Computed values

Compound & Space group & Case & Theory & Remark & Result & experimental value \\
\hline
Na2MnCoAs2 & P-4m2 & neutral Mn vacancy, 24-atom cell, from the pure elements & DFT (PBEsol) & doubtful & formation energy 0.41 eV & - \\
rhombohedral Cd$_4$SeTe$_3$ & R3m, rhombohedral & substitutional vanadium impurity at the Cd site (site 1 of 4), 25% V & r2SCAN+rVV10 & - & total magnetic moment per cell 2.971 Bohr magnetons; largest local magnetic moment (spin contribution) 2.633 Bohr magnetons & - \\
rhombohedral CaINiP & R3m, rhombohedral & - & PBE+D3(BJ) & - & net magnetic moment μ 0.14 Bohr magnetons per atom & - \\
Bi$_3$SSbSeTe$_4$ & - & neutral Sb-on-Bi antisite (next to 1 Se and 5 Te) in a sheet, 20-atom cell & r2SCAN+rVV10 & doubtful & E$_{vac}$ − E$_{CBM}$ 4.29 eV & - \\
beta-TaNO & P21/c & (001) surface, 5.1 Å film & AM05 & - & valence band maximum below the vacuum level 6.64 eV & - \\
hexagonal WMoS$_4$ (tungsten molybdenum sulfide) & P-6m2, hexagonal & neutral interstitial Li atom, 24-atom cell, from the pure elements & optB86b-vdW & doubtful: it includes the strain energy of another functional's geometry & formation energy -0.34 eV & - \\
InAlO3 & R3c & - & DFT (PBEsol) & - & density 6.171 g/cm³; average nearest-neighbor distance ⟨d$_{NN}$⟩ 1.935 Å; lattice constant a 5.151 Å; cell parameter along the c axis 13.34 Å; average distance d$_{avg}$ from Al to the 6 nearest atoms 1.939 Å & - \\
VNiSi & F-43m & - & MACE-MPA-0 (machine-learned potential) & without LO-TO splitting & ω$_{max}$(Γ) 309 cm^-1 & - \\
cubic CrReO$_4$ (chromium rhenium oxide) & P-43m, cubic & - & HSE03 & - & calculated largest energy gap near the Fermi level 0.482 eV; calculated energy gap between occupied and unoccupied states 0.482 eV; largest local magnetic moment (spin contribution) 3.937 Bohr magnetons & CrReO4 (C2/m): ordered moment 1.91 μB (for Cr, 2 K, neutron powder diffraction) \\
hexagonal antiperovskite Ba$_3$NNa & - & (11-20) slab, 16.7 Å film & DFT (PBEsol) & - & calculated bandgap 0.00 eV & bulk Ba3NNa (P63/mmc): band gap 0 eV (metallic, no gap) \\
trigonal ScCu$_2$InO$_4$ (scandium copper indium oxide) & P-3m1, trigonal & substitutional N impurity at the O site (site 1 of 2), 1 in 16 & LDA+U & - & total magnetic moment per cell 1 Bohr magnetons; largest local magnetic moment (spin contribution) 0.264 Bohr magnetons & - \\
trigonal Cs$_3$KPt$_2$C$_4$ (cesium potassium platinum carbide) & P3m1, trigonal & - & DFT (PBE) & - & calculated bandgap 1.18 eV & - \\